Calculated properties

According to r²SCAN, the (10-10) surface of 4H-Ge (P63/mmc) (10.4 Å film, hydrogen-capped) has an ionization potential of 4.47 eV.

At the BLYP level, the (11-20) surface of ScAlN2 (R3m) (6.6 Å film) shows an ionization potential of 4.06 eV.

According to DFT-LDA, MgZnO₂ (112̄0) (P6̄m2) (film thickness 8.8 Å) has an ionization potential of 4.87 eV.

At the GGA-PBE level, a (0001) film of Si3N4 (about 7 Å thick, with Sb for the outermost N) shows an ionization potential of 5.21 eV.

At the r²SCAN level, a 2D sheet of orthorhombic germanium monoselenide (thickness 1 layer) shows an ionization potential of 4.60 eV. As measured, GeSe (orthorhombic layered, Pnma) has an ionisation energy of 5.48 eV (XPS).

According to vdW-DF-C09, a 2D sheet of rhombohedral boron nitride (thickness 1 layer) has an ionization potential of 6.04 eV.

According to GGA-PBEsol, AlGa₂As₃ (010) (Cmc2₁) (film thickness 10.4 Å) has an ionization potential of 5.09 eV.

According to r²SCAN, niobia (010) (Pmmn) (film thickness 13.0 Å) has an ionization potential of 6.08 eV. Experiment gives Nb2O5 (phase not stated) an ionisation energy of 7.79 eV.

According to PW91, rock-salt magnesium sulphide (110) (film thickness 11.0 Å) has an ionization potential of 5.13 eV.

At the DFT-LDA level, PbSbAsO₆ (112̄0) (P312) (film thickness 7.7 Å) shows an ionization potential of 7.45 eV.

According to GGA-PBE, BiGaO₃ (001) (C2/m) (film thickness 13.8 Å) has an ionization potential of 5.11 eV.

According to revPBE, GaAlNP (112̄0) (P3m1) (film thickness 8.6 Å) has an ionization potential of 4.81 eV.

At the HSE level, a 2D sheet of Sn₂ZrPtS₈ shows an ionization potential of 7.03 eV.

According to HSE06@PBE, a 2D sheet of WTeSe (C2/m) (thickness 1 layer) has an ionization potential of 4.92 eV.

At the GGA-PBE level, InAlPSb (112̄0) (R3m) (film thickness 6.4 Å) shows an ionization potential of 4.95 eV.

At the PBE+D3 level, hexagonal lanthanum(III) oxide (0001) (P3̄m1) (film thickness 18.1 Å) shows an ionization potential of 5.46 eV.

At the PW91 level, BaCuP (112̄0) (P6₃/mmc) (film thickness 6.3 Å) shows an ionization potential of 2.81 eV.

At the DFT-LDA level, a 2D sheet of Si₂CO₂ (I4̄m2) (3-layer) shows an ionization potential of 7.61 eV.

According to BLYP, the (010) surface of beta-TaNO (P21/c) (5.0 Å film) has an ionization potential of 2.90 eV.

At the GGA-PBEsol level, GaAl₂Sb₃ (010) (Imm2) (film thickness 6.5 Å) shows an ionization potential of 4.70 eV.

According to PBE0@PBE, sodium tantalum oxide (112̄0) (R3c) (film thickness 5.5 Å) has an ionization potential of 7.33 eV.

At the GGA-PBEsol level, SnGe₄SeTe₄ (112̄0) (R3m) (film thickness 8.4 Å) shows an ionization potential of 4.64 eV.

At the PBEsol+D3(BJ) level, a 2D sheet of BiSbSeTe₂ (R3m) (3-layer) (remark: doubtful) shows an ionization potential of 4.85 eV.

At the GGA-PBEsol level, ScCuS₂ (112̄0) (P3m1) (film thickness 9.3 Å) shows an ionization potential of 4.91 eV.

At the r²SCAN level, CdZnF₄ (100) (Cmmm) (film thickness 13.9 Å) shows an ionization potential of 8.71 eV.

At the DFT-LDA level, a 2D sheet of WMoTe₄ (Cm) (4-layer) (remark: doubtful) shows an ionization potential of 5.07 eV.

According to DFT-LDA, wurtzite aluminum nitride (112̄0) (film thickness 4.7 Å) has an ionization potential of 5.59 eV. As measured, AlN (P63mc) has an ionisation energy of 9.5 eV (air-exposed epitaxial film, unchanged after sputter and anneal, synchrotron ARUPS).

At the GGA-PBE level, Al₃PAs₂ (112̄0) (P3m1) (film thickness 6.0 Å) shows an ionization potential of 5.42 eV.

According to GGA-PBEsol, Pb₅Se₄Te (100) (C2/m) (film thickness 12.6 Å) has an ionization potential of 4.61 eV.

At the r²SCAN level, the (001) surface of rock-salt PbTe (Fm-3m) (16.1 Å film) shows an ionization potential of 4.64 eV. Experimentally, PbTe (Fm-3m) has an ionisation energy of 5 eV (photoemission threshold).

At the r²SCAN level, a sheet of MoSeTe (P63mc) (3 layers) (remark: doubtful) shows an ionization potential of 3.59 eV.

At the GGA-PBE level, HZO (010) (Pc) (film thickness 15.7 Å) shows an ionization potential of 7.26 eV.